We ran DFT (r2SCAN) on Mg2Ga13 (R-3m) and found that its V/N is 20 Å³/atom.
When triclinic C10H7Br5O (P-1, triclinic) is calculated with r2SCAN+rVV10, the V/N is 14 Å³/atom. When it is measured, the volume is 14.61 Å³/atom (293 K, diffraction).
We ran DFT (r2SCAN) on orthorhombic CuFO2 (Pmn2_1, orthorhombic) and found that its V/N is 10 Å³/atom.
When monoclinic intermetallic CrNi2Pt8 (C2/m, monoclinic) is calculated with DFT (r2SCAN), the V/N is 14 Å³/atom.
We ran r2SCAN+U+rVV10 on Cu5CrCl12 (C2/m) and found that its V/N is 21 Å³/atom.
We ran DFT (r2SCAN) on orthorhombic intermetallic RuIr3Ga4 (Pmmm, orthorhombic) and found that its V/N is 14 Å³/atom.
When monoclinic potassium barium uranium sulfide (K3Ba2US6) (C2/m, monoclinic) is calculated with r2SCAN+rVV10, the V/N is 30 Å³/atom.
When orthorhombic thallium copper uranium sulfide (TlCuUS3) (Cmcm, orthorhombic) is calculated with DFT (r2SCAN), the V/N is 24 Å³/atom.
We ran DFT (r2SCAN) on Hf4GeAs7 (Pm) and found that its V/N is 19 Å³/atom.
When tetragonal KO2SU (P4mm, tetragonal) is calculated with DFT (r2SCAN), the V/N is 20 Å³/atom.
When rhombohedral potassium sodium scandium iodide (K2NaScI6) (R3, rhombohedral) is calculated with r2SCAN+rVV10, the V/N is 40 Å³/atom.
We ran DFT (r2SCAN) on monoclinic lithium calcium gadolinium sulfide (LiCaGdS3) (C2/m, monoclinic) and found that its V/N is 22 Å³/atom.
When rhombohedral iron zirconium fluoride (FeZr3F15) (R-3c, rhombohedral) is calculated with r2SCAN+U, the V/N is 12 Å³/atom.
When orthorhombic intermetallic ScHfZrAl (Pmmm, orthorhombic) is calculated with DFT (r2SCAN), the V/N is 21 Å³/atom.
We ran DFT (r2SCAN) on tetragonal intermetallic TaNb2Mn3 (P4/mmm, tetragonal) and found that its V/N is 14 Å³/atom.
We ran r2SCAN+rVV10 on monoclinic thallium cerium yttrium selenide (Tl3Ce2YSe6) (C2/m, monoclinic) and found that its V/N is 30 Å³/atom.